* Fe₆GeSb₄Ta₅ (I4̄, #82): DFT-r2SCAN volume per atom 16.2 Å³/atom
* HgS (Pnma): r²SCAN+rVV10 volume per atom 24.4 Å³/atom [observed: HgS (F-43m): volume = 25.05 Å³/atom (diffraction)]
* N₅TaY₄ (C2/m, #12): DFT-r2SCAN volume per atom 13.5 Å³/atom
* O₆Pt₂Ti (P2₁2₁2, #18): r²SCAN+U volume per atom 10.7 Å³/atom
* CaHgO₂ (R3̄m, #166): r²SCANh volume per atom 17.2 Å³/atom
* LuCo2Si2 (P4/nmm): DFT-r2SCAN volume per atom 13.9 Å³/atom
* B₂₄C₄CdMg (Imm2, #44): DFT-r2SCAN volume per atom 7.4 Å³/atom
* Ni2PtGeO6 (R3): r²SCAN+U volume per atom 9.9 Å³/atom
* O₁₃Pb₄Sn₂Ta₂ (Imm2, #44): DFT-r2SCAN volume per atom 14.3 Å³/atom
* F₂La₂N₄ (C2/m, #12): r²SCANh volume per atom 16.7 Å³/atom
* Se₂Te (C2/m, #12): r²SCAN+rVV10 volume per atom 28.0 Å³/atom
* Al₂BeO₆Ti (Pnma, #62): r²SCAN+U volume per atom 8.8 Å³/atom
* Bi₅Pb₄Pd₂ (I4/mmm, #139): optB86b-vdW volume per atom 27.5 Å³/atom
* Ag₃Cd₃Ga₁₁Te₂₀ (R3, #146): r²SCAN+rVV10 volume per atom 30.5 Å³/atom
* enargite AsCu₃S₄: DFT-r2SCAN volume per atom 18.1 Å³/atom [observed: volume = 18.46 Å³/atom (diffraction)]
* Al₄As₂CaCu (R3̄m, #166): DFT-r2SCAN volume per atom 19.3 Å³/atom
* Be₂Ni₂P (I4mm, #107): DFT-r2SCAN volume per atom 9.6 Å³/atom
* Cu6Zn6Al (I4/mmm): DFT-r2SCAN volume per atom 12.6 Å³/atom
* PbSe₄Sn (P4₁22, #91): DFT-r2SCAN volume per atom 28.6 Å³/atom
* As₂AuCuTe₂ (P2₁/c, #14): r²SCAN+rVV10 volume per atom 23.9 Å³/atom
* beta-Na2S2 (P63/mmc): r²SCAN+rVV10 volume per atom 21.5 Å³/atom [observed: Na2S2 (R-3m): volume = 26.23 Å³/atom (diffraction)]
* AgAuK₄ (I422, #97): DFT-PBEsol volume per atom 36.6 Å³/atom
* Ba₁₀O₉ (P4/mmm, #123): r²SCAN+rVV10 volume per atom 22.3 Å³/atom
* Mo₂O₈Zr (C2/m, #12): r²SCAN+rVV10 volume per atom 14.3 Å³/atom [observed: Mo2O8Zr (C2/c): volume = 13.00 Å³/atom (diffraction)]